First-principles data

crystal	space group	case	experimental value	theory	remark	result
KMnH3	Pm-3m	-	-	SevenNet-0 (machine-learned potential)	-	bulk modulus B_0 38 GPa
gallium(III) nitride	P63/mmc	-	GaN (F-43m): highest zone-centre phonon = 552 cm⁻¹	DFT (LDA)	without LO-TO splitting	highest phonon wavenumber at q = 0 (without LO–TO splitting) 798 cm⁻¹
Pd4GeSi	P-6m2	-	-	DFT-PBEsol	-	density of states within about 0.2 eV of the Fermi energy 0.471 states/eV per atom
W2Ga3	P4/m	-	-	PET-OMat-S (machine-learned potential)	-	elastic tensor component C11 163.2 GPa; elastic tensor component C12 163.9 GPa; elastic tensor component C13 142.8 GPa; elastic tensor component C33 190.0 GPa; elastic tensor component C44 76.08 GPa
MnFePtNi5	P4/mmm	-	-	optB88-vdW	-	density of states within about 0.2 eV of the Fermi energy 0.767 states/eV per atom; spin polarisation in the vicinity of the Fermi level -34.31 %; max. atomic spin moment m_s 3.164 μ_B
Li2SnN2	P-3m1	+2.25% [0001]/[1-100] shear strain	-	MACE-MPA-0 (machine-learned potential)	-	lowest ω_opt(Γ) (< 0 if imaginary) 208.3 cm⁻¹
ScAlAs2	P4/mmm	-	-	DFT-PBEsol	-	avg. Fermi velocity v_F 5.920 10⁵ m/s; modulus of rigidity (Hill average) 44.19 GPa; Hill-averaged Young's modulus 113.4 GPa; elastic tensor component C11 155.4 GPa; elastic tensor component C12 73.61 GPa; elastic tensor component C13 40.03 GPa
YLuO3	R3c	ε_[11-20] = -1.5%, uniaxial	-	PET-MAD-S 1.6+D3(BJ) (machine-learned potential)	-	E(ε) − E(0) 1.742 meV/atom; uniaxial tensile stress (negative in compression) -2.640 GPa
indium(I) iodide	Cmcm	ε_[010] = +0.8%, uniaxial	-	DFT (r2SCAN)	-	electron effective mass 0.25 m₀
YGa4N5	R-3m	-	-	DFT-PBE	-	electron effective mass 0.23 m₀
Hg4Ga4SSe7	P3m1	P = 2 GPa	-	DFT (r2SCAN)	-	density of states within about 0.4 eV of the Fermi energy 0.466 states/eV per atom
TaNbC	P3m1	(10-10) in-plane biaxial strain of +1.5%	-	DFT (r2SCAN)	doubtful: the k-mesh, or the interpolation on it, may be too coarse	density of states within about 0.2 eV of the Fermi energy 0.228 states/eV per atom
ScSbSe2Te	R3m	-	-	r2SCAN+D3(BJ)	-	bulk modulus B_0 39 GPa
MgZnW2O8	P2	ε_[001] = +1%, uniaxial	-	DFT-PBEsol	-	longest Mg–neighbour distance in the first coordination sphere 2.132 Å; average Poisson strain -0.314 %
GeCrTe3	-	sheet, +3.2% biaxial strain in its plane	-	DFT-PBE	-	EA 4.64 eV
NiAs-type PtSn	-	ε_[11-20] = -2%, uniaxial	unstrained PtSn (P63/mmc): volume = 19.91 Å³/atom (diffraction)	DFT-PBE	-	cell volume per atom 20.8 A^3/atom
Hf2PtNiGe2	P-4m2	+2% biaxial strain in the (001) plane	-	DFT-PBE	doubtful	E(ε) − E(0) 9.080 meV/atom
ZnGeCSe	I212121	+4.5% biaxial strain in the (100) plane, other dimensions held	-	DFT-PBEsol	-	E(ε) − E(0) 41.47 meV/atom; mean in-plane normal stress in the tension-positive convention 8.518 GPa
GeSi5	P3m1	-1% uniaxial strain along [0001]	-	DFT-PBE	-	electron effective mass 0.28 m₀
Sr3CdFe2O6	C2/m	-	-	SCAN	-	magnetic moment 0.63 Bohr magnetons per atom
Pd2AgBi	Fm-3m	-	-	DFT-PBE	without LO-TO splitting	highest phonon wavenumber at q = 0 (without LO–TO splitting) 130 cm⁻¹
SrPbZrTiO6	F-43m	under biaxial strain of +3.6% in the (001) plane, other dimensions fixed	-	PET-OMat-S+D3(BJ) (machine-learned potential)	-	E(ε) − E(0) 38.66 meV/atom; mean in-plane normal stress in the tension-positive convention 11.87 GPa
KLiSO	P3m1	-	-	LAK	-	cell volume per atom 20.4 A^3/atom
Ni2AsP2O10	P21/m	-	-	PBE+U	-	a-axis lattice constant 4.749 Å; unit-cell parameter b 8.448 Å; lattice parameter c 9.177 Å; cell angle beta (conventional cell) 97.80 °